Computed values

With DFT (PBEsol), we obtain for MgY2 in R32 a density of states within about 0.4 eV of the Fermi energy of 1.295 states/eV per atom.
With SevenNet-l3i5 (machine-learned potential), we obtain for the (11-20) surface of IrAl3 in R-3m (4.3 Å film) a γ_surf of 1.34 J/m^2.
Calculations on substitutional gold on the zinc site in Cd2 S2 Se1 Zn1 in P3m1 (substituted fraction x = 1/4) with DFT (PBEsol) (remark: doubtful: it includes the strain energy of another functional's geometry) yield a substitution energy E_sub of 2.48 eV.
With DFT (PBE), we obtain for Ba1 O12 Pb1 Sr2 Ti4 in P4/mmm (remark: doubtful: the cell and its end members may not have kept one structure) an alloy formation enthalpy from the P4/mmm parent compounds BaSrTi2O6 and PbSrTi2O6 of 0.096 meV per atom.
Calculations on a neutral vacant fluorine site (site 1 of 3) in Al2 F8 K1 Rb1 in Cmmm (cell size N_atoms = 24) with DFT (PBEsol) yield a M_tot per cell of 1 μB and a highest spin magnetic moment among all atomic sites of 0.051 μB.
As measured, La3AgSiS7 (P63) has a volume of 22.67 Å³/atom (293 K, diffraction). With PET-MAD-S 1.6+D3(BJ) (machine-learned potential), we obtain for La3AgSiS7 in P63 a cell volume per atom of 22.5 Å3/atom.
With DFT (PBE), we obtain for a neutral vacant germanium site (site 5 of 7) in Ge7 Si1 in Cm (cell size N_atoms = 32) an average outward displacement of the defect's nearest neighbors of -0.142 Å and a greatest distance moved by any host atom of 0.390 Å.
With MACE-MPA-0 (machine-learned potential), we obtain for a neutral vacant aluminum site in Al2 Mg1 in Fd-3m (48-atom cell, Mg-rich growth conditions) a formation enthalpy of 0.40 eV.
Calculations on Hf1 N2 Ti1 in P-3m1 with PET-OMat-S (machine-learned potential) yield a formation energy per atom of -1.48 eV per atom.
With r2SCAN+rVV10, we obtain for Bi4 S3 Te3 in C2/m (remark: doubtful: it includes the strain energy of another functional's geometry) a formation energy per atom of -0.32 eV per atom.
Calculations on neutral titanium on the zirconium site in N2 O1 Ti1 Zr1 in Cc (vs. pure elements, 30 atoms/cell) with SevenNet-l3i5+D3(BJ) (machine-learned potential) yield a formation enthalpy of 0.71 eV.
With DFT (LDA), we obtain for a 2D slab of Se4 Sn1 Zr1 in P2/m (1-layer-thick film) a density of states within about 0.2 eV of the Fermi energy of 0.231 states/eV per atom.
With DFT (LDA), we obtain for V4MoWO16 in C2 a theoretical electronic band gap of 0.51 eV.
Experimentally, Mo1 S1 Se1 (P3m1) has a band gap of 1.96 eV (film, 1 layer, 13 K, scanning tunnelling spectroscopy). Calculations on Mo1 S1 Se1 in P-6m2 with r2SCAN+rVV10 yield a theoretical max. energy gap near EF of 0.507 eV and a theoretical energy separation between the highest filled and lowest empty states of 0.507 eV.
Calculations on a (100) slab of Mo1 W1 in Cmmm (slab thickness = 9.4 Å) with optB86b-vdW yield a work function of 4.29 eV.
With GFN1-xTB (tight binding), we obtain for Al4 As1 Ga1 P4 in I-4 an elastic stiffness c44 of 47.72 GPa, a maximum zone-centre vibrational frequency of the computational cell of 400.8 cm⁻¹, an alloy formation enthalpy from the I-4 parent compounds GaAl4As5 and GaAl4P5 of -19.36 meV per atom, a Poisson's ratio (Voigt–Reuss–Hill average) of 0.277, a calculated Vickers hardness (empirical relation) of 5.503 GPa and a polycrystalline longitudinal elastic wave velocity vl of 6.388 km s⁻¹.
Calculations on a (100) slab of La1 O8 Ta1 Ti2 in I-4m2 (slab thickness = 3.5 Å) with PET-OMat-S (machine-learned potential) yield a γ_surf of 0.57 J/m^2.
Calculations on the (0001) surface of Pd2In3 in P-3m1 (16.9 Å film) with SevenNet-l3i5 (machine-learned potential) yield a γ_surf of 0.59 J/m^2.
With DFT (PBEsol), we obtain for substitutional oxygen on the nitrogen site (site 5 of 5) in C1 N5 Ta4 W2 in Pm (substituted fraction x = 1/10) a density of states within about 0.4 eV of the Fermi energy of 0.333 states/eV per atom.
With DFT (PBEsol), we obtain for a (11-20) slab of Ga1 In1 P2 in P3m1 (slab thickness = 6.0 Å) an E_vac − E_CBM of 4.51 eV.
Calculations on a (110) slab of molybdenum monocarbide in F-43m (slab thickness = 9.9 Å) with DFT (PBEsol) yield a mean nearest-neighbour distance of 1.979 Å, a film thickness (nucleus to nucleus) of 8.525 Å and a smallest interatomic separation of 1.920 Å.
Calculations on a (101) slab of Ba2 Mg1 in I4/mcm (slab thickness = 11.2 Å) with MACE-MPA-0 (machine-learned potential) yield a γ_surf of 0.26 J/m^2.
Calculations on a 2D slab of indium monotelluride in R3m (thickness of 2 layers) with vdW-DF-cx (remark: doubtful) yield an E_vac − E_CBM of 4.23 eV.
With DFT (PBEsol), we obtain for a (100) slab of As1 Ga3 Sb2 in Imm2 (slab thickness = 6.3 Å) a γ_surf of 0.61 J/m^2.
Measurements on In2O3 (Ia-3) find an electron affinity of 4.45 eV. Calculations on a (0001) slab of corundum-type indium oxide (slab thickness = 4.8 Å) with PBEsol+D3 yield an E_vac − E_CBM of 4.50 eV.
With vdW-DF, we obtain for a neutral vacant molybdenum site (site 1 of 3) in Mo2 Se1 Te3 in P-6m2 (vs. pure elements, 36 atoms/cell) (remark: doubtful: it includes the strain energy of another functional's geometry) a formation enthalpy of 2.48 eV.
With DFT (PBEsol), we obtain for the (010) surface of ScAlN2 in C2/m (7.6 Å film) a theoretical smallest direct gap of 0.765 eV.
With PW91, we obtain for a neutral vacant silicon site (site 7 of 15) in Ge1 Si15 in Cm (cell size N_atoms = 48) (remark: doubtful: the moment doesn't fit the electron count, so bands are partly filled on this k-mesh) a M_tot per cell of 1 μB and a highest spin magnetic moment among all atomic sites of 0.182 μB.
Calculations on a sheet of In2BrI in Amm2 (3 layers) with rev-vdW-DF2 yield a mean nearest-neighbour distance of 3.132 Å, a thickness d from the bottommost to the topmost atom of 16.11 Å and an average layer spacing d_avg of 6.247 Å.
With DFT (PBE), we obtain for a (010) slab of As1 Mo2 P1 in Pmc2_1 (slab thickness = 19.2 Å) a density of states within about 0.2 eV of the Fermi energy of 0.647 states/eV per atom.
With DFT (r2SCAN), we obtain for substitutional gallium on the germanium site in Ge1 N4 Si1 Sn1 in Imma (substituted fraction x = 1/4) a lattice parameter a of 5.895 Å, a b-axis lattice constant of 5.935 Å, a lattice constant c of 8.378 Å, a doped-site bond distance d_avg, averaged over the 6 nearest neighbours of 2.059 Å and a volumetric strain based on volume per atom of 0.575 %.
Calculations on substitutional indium on the cadmium site in Cd1 Hg1 Te2 in R3m (In doping level: 14.3%) with DFT (r2SCAN) yield a theoretical max. energy gap near EF of 0.213 eV and a theoretical energy separation between the highest filled and lowest empty states of 0.000 eV.